DFT results

* BiSbS3 in R3m, sheet, 1 layer: HSE06@PBE calculated minimum direct energy gap 1.704 eV
* monoclinic AlNbO4 in C2/m: hybrid DFT (HSE06) calculated minimum direct energy gap 5.312 eV
* InBPSb in P3m1, (11-20) surface, 7.8 Å film: PBE0@PBE calculated minimum direct energy gap 2.202 eV
* rock-salt SrTe in Fm-3m, (110) surface, 14.0 Å film: HSE06+D3(BJ) calculated minimum direct energy gap 2.324 eV [experiment: bulk SrTe (Fm-3m): smallest direct gap = 3.6 eV (optical spectroscopy)]
* trigonal Al2PSb in P3m1, #156: HSEsol calculated minimum direct energy gap 0.949 eV
* tetragonal SnSiGe2 in I-42d, #122: GLLB-SC calculated minimum direct energy gap 0.432 eV
* rhombohedral GeSb2SeTe3 in R3m, #160, two-dimensional crystal, 1 layer: rev-vdW-DF2 calculated minimum direct energy gap 0.799 eV
* In2GaAs2Sb in P3m1, (11-20) surface, 8.6 Å film: DFT-PBEsol calculated minimum direct energy gap 0.873 eV
* 1T-hafnium(IV) selenide in P-3m1, #164, two-dimensional crystal, 4 layers: optB88-vdW calculated minimum direct energy gap 1.471 eV [experiment: bulk HfSe2 (1T, P-3m1): smallest direct gap = 2.02 eV (reflectivity)]
* CdPbSTe in R3m: HSE06@PBE calculated minimum direct energy gap 1.351 eV
* rhombohedral CdZnTe2 in R3m, #160, (11-20)-oriented surface, 6.6 Å film: PBEsol+D3(BJ) calculated minimum direct energy gap 1.857 eV
* rock-salt strontium monosulfide, (110)-oriented surface, 16.9 Å film: HSE06@PBE calculated minimum direct energy gap 3.167 eV [experiment: bulk SrS (NaCl type, Fm-3m): smallest direct gap = 4.83 eV (single crystal, 2 K, direct gap at X point)]
* monoclinic BeZnSTe in Cm, #8, (010)-oriented surface, 9.7 Å film: DFT (LDA) calculated minimum direct energy gap 2.234 eV
* SrCaSTe in R3m, (11-20) surface, 8.8 Å film: PBE0@PBE calculated minimum direct energy gap 3.495 eV
* alpha-quartz SiO2 in P3121, (10-10) surface, 5.7 Å film: PW91 calculated minimum direct energy gap 3.529 eV [experiment: bulk SiO2 (P42/mnm): optical gap = 8.75 eV (single crystal, 290 K, optical absorption threshold)]
* rhombohedral WSSe in R3m, #160: RPBE calculated minimum direct energy gap 1.807 eV [experiment: WSSe (alloy, P63/mmc): optical gap = 1.77 eV (1 layer, micro-photoluminescence peak)]
* trigonal Cd2SSe in P3m1, #156: HSE06@PBE calculated minimum direct energy gap 1.463 eV
* monoclinic WMoS2Se2 in Cm, #8: HSE06@PBE calculated minimum direct energy gap 1.924 eV [experiment: WMoS2Se2 (alloy, P63/mmc): optical gap = 1.74 eV (nanostructure, UV-Vis absorbance)]
* monoclinic Mg2Cd2HgTeSe4 in C2, #5: HSE06@PBE calculated minimum direct energy gap 1.724 eV
* tetragonal GeSi5 in I-4m2, #119, (100)-oriented surface, 5.9 Å film, hydrogen-capped: HSE06@PBE calculated minimum direct energy gap 2.201 eV
* trigonal Pb3STe2 in P-3m1, #164: DFT-PBEsol calculated minimum direct energy gap 0.651 eV
* 1T-PtSe2 in P-3m1, sheet, 2 layers: optB88-vdW calculated minimum direct energy gap 0.953 eV
* monoclinic InGaPAs in Cm, #8: HSE06@PBE calculated minimum direct energy gap 1.188 eV
* orthorhombic AgTlSe in Pnma, #62, (010)-oriented surface, 7.0 Å film: HSE06@PBE calculated minimum direct energy gap 1.729 eV